Calculated properties

Al$_{4}$In$_{2}$NP$_{5}$ [Cm, #8] (-0.75% uniaxial strain along [100]) was studied in GGA-PBEsol, where its volume per atom equals 20 Å³ per atom.
NaLiTaNbO6 [R3] (+1% uniaxial strain along [1-100]) was studied in GGA-PBE, where its volume per atom equals 12 Å³ per atom.
PdNaKF$_{4}$ [Fmm2, #42] was studied in PBE+U, where its volume per atom equals 17 Å³ per atom.
Pb6SnS7 [R-3] (-2% uniaxial strain along [11-20]) was studied in GGA-PBE, where its volume per atom equals 27 Å³ per atom.
NiCr$_{3}$B$_{2}$C [Cmcm, #63] was studied in GGA-PBE, where its volume per atom equals 9 Å³ per atom.
Within MACE-MPA-0 (machine-learned potential), TlBiS2 [R-3m] (at 4 GPa) is found to have a volume per atom of 26 Å³ per atom. When TlBiS2 (R-3m) at ambient pressure is measured, the volume is 26.59 Å³/atom (295 K, diffraction).
Au$_{3}$Li$_{3}$PAs [P3m1, #156] was studied in GGA-PBEsol, where its volume per atom equals 16 Å³ per atom.
CdZnO$_{2}$ [Cm, #8] (-2% biaxial strain in the (010) plane) was studied in GGA-PBE, where its volume per atom equals 14 Å³ per atom.
Within r²SCAN, TiBi$_{2}$PbO$_{6}$ [R32, #155] (at 6 GPa) is found to have a volume per atom of 15 Å³ per atom.
fcc tin (-2.4% uniaxial strain along [111]) was studied in GFN1-xTB (tight binding), where its volume per atom equals 20 Å³ per atom. Experiment gives unstrained Sn (I41/amd) a volume of 27.06 Å³/atom (298 K, diffraction).
Mo$_{2}$TiHfN$_{4}$ [Pmm2, #25] was studied in SevenNet-0 (machine-learned potential), where its volume per atom equals 11 Å³ per atom.
Au$_{2}$Mn [I4/mmm, #139] was studied in vdW-DF-cx, where its volume per atom equals 16 Å³ per atom.
Within revPBE, Pb3HfZrTiO9 [P3m1] (+1% biaxial strain in the (0001) plane) is found to have a volume per atom of 15 Å³ per atom.
Within r²SCAN, AlB2-type titanium diboride [P6/mmm, #191] (-2% biaxial strain in the (11-20) plane) is found to have a volume per atom of 8 Å³ per atom. When unstrained TiB2 (P6/mmm) is measured, the volume is 8.55 Å³/atom (diffraction).
Within MACE-MPA-0 (machine-learned potential), In3Ga2AsSb4 [R3m] (-1.6% biaxial strain in the (0001) plane) is found to have a volume per atom of 32 Å³ per atom.
Within GGA-PBEsol, SnSi$_{3}$Ge$_{4}$ [Amm2, #38] (+1.2% biaxial strain in the (001) plane) is found to have a volume per atom of 23 Å³ per atom.
15R-silicon carbide (+2.4% biaxial strain in the (0001) plane) was studied in revTPSS, where its volume per atom equals 11 Å³ per atom. As measured, unstrained SiC (P3m1) has a volume of 10.33 Å³/atom (diffraction).
Sn$_{3}$KP$_{3}$ [Pnma, #62] was studied in PET-MAD-S 1.6 (machine-learned potential), where its volume per atom equals 29 Å³ per atom.
Hg$_{2}$TeS [Fmmm, #69] (at 4 GPa) was studied in GGA-PBEsol, where its volume per atom equals 23 Å³ per atom.
Within GGA-PBEsol, MoVN$_{2}$ [P$\bar{6}$m2, #187] is found to have a volume per atom of 9 Å³ per atom.
NiLiP [P4/nmm, #129] was studied in BLYP, where its volume per atom equals 14 Å³ per atom.
GaSr$_{6}$N$_{5}$ [P6$_{3}$/mcm, #193] (+3% biaxial strain in the (0001) plane) was studied in SevenNet-l3i5+D3(BJ) (machine-learned potential), where its volume per atom equals 22 Å³ per atom. Measurements on unstrained GaSr6N5 (P63/mcm) find a volume of 20.85 Å³/atom (173 K, diffraction).
Within GGA-PBE, NiCdO$_{2}$ [R$\bar{3}$m, #166] is found to have a volume per atom of 11 Å³ per atom.
Ga3PAs2 [Cm] (Cm order with 50% unlike pairs) was studied in PET-OMat-S (machine-learned potential), where its volume per atom equals 23 Å³ per atom.
Within PBE+D3(BJ), W$_{2}$S$_{3}$Se [P3m1, #156] (-2.4% biaxial strain in the (0001) plane) is found to have a volume per atom of 17 Å³ per atom.
Within PET-OMat-S (machine-learned potential), Ni2Si [Pnma] (+3% uniaxial strain along [100]) is found to have a volume per atom of 11 Å³ per atom. Measurements on unstrained Ni2Si (Pnma) find a volume of 10.87 Å³/atom (diffraction).
GaIn$_{3}$As$_{2}$Sb$_{2}$ [P$\bar{4}$m2, #115] (+1.5% biaxial strain in the (001) plane) was studied in GGA-PBE, where its volume per atom equals 32 Å³ per atom.
Nb$_{4}$Li$_{2}$O$_{11}$ [C2/m, #12] was studied in r2SCAN+rVV10, where its volume per atom equals 13 Å³ per atom.
Cd2Sc2O5 [P-3m1] (at 4 GPa) was studied in rev-vdW-DF2, where its volume per atom equals 12 Å³ per atom.
Within PET-OMAD-S (machine-learned potential), ZnCdS$_{2}$ [P3m1, #156] is found to have a volume per atom of 22 Å³ per atom.
Within GGA-PBEsol, AlIn$_{5}$N$_{6}$ [P3m1, #156] is found to have a volume per atom of 15 Å³ per atom.
Cr4OS3Cl4 [Pmm2] was studied in DFT-LDA, where its volume per atom equals 18 Å³ per atom.